Computed values

copper gold scandium oxide Cu4AuSc5O10 in C2/m; HSE06; enthalpy of formation: -2.5 eV per atom
actinium silicide AcSi2 in P6/mmm, (11-20) slab; PBE; vacuum work function: 3.3 eV
scandium tin boride Sc3SnB in Pm-3m; r2SCAN+rVV10; crystallographic density Dx: 4.41 g cm⁻³; energy relative to the most stable decomposition products: -3 meV per atom; cohesive energy: 5.18 eV per atom; D(EF): 0.24 per eV per atom
Cu3BrCl2 in Imm2; HSE06; calculated Eg^dir: 2.34 eV
S3 Sc1 Si1 in R-3; r2SCAN; volume per atom: 22 Å^3/atom
Cl1 Cu1 H3 N1 in I213; r2SCAN+rVV10; crystallographic density Dx: 2.73 g cm⁻³; energy relative to the most stable decomposition products: 50 meV per atom; cohesive energy: 3.41 eV per atom
Hf3 N6 Si2 in P-3m1; r2SCAN; magnetic moment per atom: 0.0 μ_B/atom
fourfold vacancy beside Sn in HfO2 at Δμ(O) = −2 eV; VASP (PBEsol, Makov-Payne); thermal trap depth (1st electron): 2.02 eV; relaxation energy for the first trapped electron: 1.39 eV; E_opt of the first trapped electron: 3.41 eV
cesium indium oxide CsInO2 in P63/mmc; r2SCAN; crystallographic density Dx: 6.85 g cm⁻³; energy relative to the most stable decomposition products: 43 meV per atom; cohesive energy: 3.83 eV per atom
Ru(0001) at 25 °C and 100 Pa; our DFT code (PBE) (remark: counted from water less hydrogen); ΔE_O: -0.29 eV
scandium zirconium telluride ScZrTe6 in Pm; PBE; volume per atom: 31 Å^3/atom
L12 YPd3 in Pm-3m; r2SCAN; volume per atom: 17 Å^3/atom [experimental value: volume = 16.74 Å³/atom (diffraction)]
marcasite-type FeSe2 in Pnnm, (100) surface, no spin; r2SCAN+rVV10; vacuum work function: 5.4 eV
Ba2ScO2(BO3) in Pnma; r2SCAN; volume per atom: 14 Å^3/atom
strontium silver germanide SrAgGe in P63/mmc, (10-12) slab; PBE; vacuum work function: 3.7 eV
gallium-doped silicon with a dopant concentration of 10^19.15 cm⁻³, grown at 960 °C under a hydrogen partial pressure of 10^−3.5 bar and subsequently annealed at 400 °C; our DFT code (r2SCAN) (remark: in holes, at the solubility limit); log10 doping limit (cm⁻³): 20.19
Si: silicon with 3 B, 1 N and 1 H added, and 3 Si removed, in charge state −2, structure 0d403f; our DFT code (PBEsol); energy referenced to the starting point: 1.02 eV
aluminium telluride in Cc; r2SCAN+rVV10; volume per atom: 32 Å^3/atom
NdNiSn in Pnma; r2SCAN (remark: 4f moments left out); magnetic moment per atom: 0.0 μ_B/atom [experimental value: saturation moment per atom = 0.64 μB (single crystal, in a saturating field, along b, 2 K, SQUID magnetometry)]
3C polytype of SiC containing 10^18.05 B dopant atoms/cm³ after growth at 1800 °C with anion share 1; our DFT code (r2SCAN) (remark: in holes, at the solubility limit); log10 doping limit (cm⁻³): 18.83
thallium yttrium oxide TlYO3 in R-3; r2SCAN; volume per atom: 14 Å^3/atom
strontium nickel gallium oxide Sr6Ni4Ga2O17 in P-6m2, treated as non-magnetic; r2SCAN+U; crystallographic density Dx: 5.22 g cm⁻³
GdPd2Ga3 intermetallic in P6/mmm; r2SCAN (remark: the magnetic order is undecided); magnetic moment per atom: 0.0 μ_B/atom
Pa2NiIn4Bi2 intermetallic in I4/mmm; r2SCAN; energy relative to the most stable decomposition products: 52 meV per atom
B20 RhSn, (111) slab; r2SCAN; surface energy: 1.3 J/m2
cobalt manganese iron nitride CoMnFe2N4 in I-42m; r2SCAN; crystallographic density Dx: 5.54 g cm⁻³; energy relative to the most stable decomposition products: 93 meV per atom; cohesive energy: 4.70 eV per atom; D(EF): 0.34 per eV per atom
thorium iridium silicide ThIrSi3 in I4mm; r2SCAN; crystallographic density Dx: 9.54 g cm⁻³; energy relative to the most stable decomposition products: -16 meV per atom; cohesive energy: 6.27 eV per atom; D(EF): 0.35 per eV per atom
lutetium gold silicide LuAuSi in P-6m2; r2SCAN+rVV10; crystallographic density Dx: 11.81 g cm⁻³; energy relative to the most stable decomposition products: -72 meV per atom; cohesive energy: 5.24 eV per atom; D(EF): 0.13 per eV per atom
cesium tantalum nitride CsTaN2 in I-42d; r2SCAN+rVV10; volume per atom: 21 Å^3/atom
MgPdAg4Zn4 in R-3m, (10-110) surface; RPBE; Ead of H using RPBE: 0.14 eV; DFT-RPBE CO adsorption energy: -0.56 eV; RPBE adsorption energy of H relative to that of CO: 0.70 eV
U2RhGa8 intermetallic in P4/mmm, H interstitial; r2SCAN; interstitial hydrogen binding energy: -0.32 eV; change in cell volume induced by one extra hydrogen atom: 2.5 Å³; H-induced change in net cell magnetic moment (one atom added): 0.00 μ_B
half-Heusler YNiBi; r2SCAN+rVV10; enthalpy of formation: -0.8 eV per atom